First-principles data

* Ga2Al2PSb3 in Cm: r2SCAN meta-GGA lattice constant a 14.01 Å, b-axis length 4.224 Å, c-axis length 7.336 Å, theoretical density 4.580 g/cc, mean nearest-neighbour distance 2.522 Å, conventional unit-cell parameter β 100.0 degrees
* In2AgSrGe in I4mm: r2SCAN+SOC calculated electronic band gap 0.00 eV
* SnBaF6 in R-3m: HSE06 hybrid DFT calculated electronic band gap 7.61 eV
* BeZn2CdSeTe3 in Pm, at 8 GPa: DFT (PBEsol) (remark: doubtful) relative permittivity εr (electronic contribution, averaged over directions) 8.323, direction-averaged n(0) 2.885
* InB3As2Sb2 in C2: DFT (PBEsol) average volume per atom 18.8 Å3/atom
* ZnMg3Te4 in Cm: HSE06 hybrid DFT maximum zone-centre phonon frequency ω_max of the modelled cell 283.7 cm^-1
* rutile GeO2 in P42/mnm: PET-OMAD-S (machine-learned potential) average volume per atom 9.4 Å3/atom [expt.: volume 9.26 Å³/atom (diffraction)]
* Pd4Ge in P2/m: r2SCAN meta-GGA density of states within about 0.4 eV of the Fermi energy 0.451 states/eV per atom
* Pb3Zn2S3Te2 in R3m, on the lattice of Pb3Cd2S3Te2: HSE06 hybrid DFT (remark: doubtful: the cells may differ in a second way, such as a distortion that only some of them made, so their differences needn't come from the stated change) calculated electronic band gap 0.66 eV
* Bi4Pb2CdBe in I-4: r2SCAN meta-GGA density of states within about 0.2 eV of the Fermi energy 0.192 states/eV per atom
* Ga2AsSb in Cm, -3% uniaxial strain along [100]: DFT-LDA strain energy 8.186 meV/atom, σ (uniaxial, tension positive) -3.529 GPa
* In4NAs3 in P3m1, at 3 GPa: TM average volume per atom 23.7 Å3/atom
* GaPTe2Se2 in P1: PET-OMAD-S (machine-learned potential) (remark: doubtful: it relaxed to a cell whose proportions differ from the given one's by over 8%) wavenumber of the lowest-lying optical phonon at the Brillouin zone centre (negative if imaginary) 51.47 cm^-1
* Cd2SbAsS4Br2 in Cm: r2SCAN meta-GGA (remark: doubtful: the cell and its end members may not have kept one structure) mixing energy relative to CdAsS2Br and CdSbS2Br in the C2/m structure 2.910 meV/atom
* Cd3HgS2Te2 in P3m1: r2SCAN meta-GGA formation energy per atom -0.53 eV/atom
* PuCs2Cl6 in P-3m1, +2.4% biaxial strain in the (11-20) plane: PBEsol+U+SOC maximum local spin moment 3.896 μB, largest single-atom μ_orb (magnitude) 3.765 μB
* TaB in Cmcm, +4.5% shear strain between [100] and [010]: HSE03 density of states within about 0.2 eV of the Fermi energy 0.190 states/eV per atom, avg. Fermi velocity vF 7.110 10⁵ m/s, strain energy 18.02 meV/atom, τ 11.51 GPa
* GaZn2La3 in P4/mmm, +1.5% biaxial strain in the (100) plane: HSE06 hybrid DFT calculated electronic band gap 0.00 eV
* GaCaN in P4/nmm: HSE06 hybrid DFT (remark: doubtful: it includes the strain energy of another functional's geometry) formation energy per atom -0.72 eV/atom
* Zn2Mg3O5 in R-3m: MS0 formation energy per atom -2.30 eV/atom
* PbSnHfBa3O9 in P3m1: MACE-MPA-0+D3(BJ) (machine-learned potential) elastic constant C44 84.65 GPa, isotropic Poisson ratio (VRH) 0.257, longitudinal acoustic velocity (polycrystalline average) 5.601 km/s, aggregate shear-wave velocity VS 3.205 km/s, Debye temperature from elastic constants 429.9 K
* Cs2Sb2STe3 in P1: DFT (PBEsol) relative permittivity εr (electronic contribution, averaged over directions) 7.794, direction-averaged n(0) 2.792
* GaInRb2H4 in Amm2: r2SCAN meta-GGA (remark: doubtful: two programs disagree under PBEsol) relative permittivity εr (electronic contribution, averaged over directions) 5.440, direction-averaged n(0) 2.332
* Rb2AsOF5 in I4mm: SevenNet-l3i5 (machine-learned potential) wavenumber of the lowest-lying optical phonon at the Brillouin zone centre (negative if imaginary) 43.75 cm^-1
* ZnCdMg2Se4 in Pmm2: DFT (PBEsol) relative permittivity εr (electronic contribution, averaged over directions) 5.987, direction-averaged n(0) 2.447
* HfBa2O4 in I4/mmm: DFT (PBEsol) wavenumber of the lowest-lying optical phonon at the Brillouin zone centre (negative if imaginary) 82.00 cm^-1, in-plane (⊥ c) lattice thermal conductivity at 300 K 3.358 W/(m·K)
* In4AlPAs4 in R3m, -2% uniaxial strain along [11-20]: DFT (PBEsol) strain energy 2.756 meV/atom, σ (uniaxial, tension positive) -1.674 GPa
* AlGa2PSb2 in Imm2: MGGAC direction-averaged hole mass mh (harmonic mean) 0.218 m_e
* Ga2CaS4 in Cccm: DD-RSH-CAM calculated direct band gap 4.637 eV [expt.: Ga2CaS4 (orthorhombic, Fddd): band gap 4.2 eV]
* L12 TiPt3 in Pm-3m: MGGAC density of states within about 0.2 eV of the Fermi energy 0.329 states/eV per atom, avg. Fermi velocity vF 2.897 10⁵ m/s
* HgMgTe2 in P-4m2: B3LYP+SOC calculated electronic band gap 1.21 eV
* La2LuAlO6 in R-3: SevenNet-l3i5 (machine-learned potential) formation energy per atom -3.39 eV/atom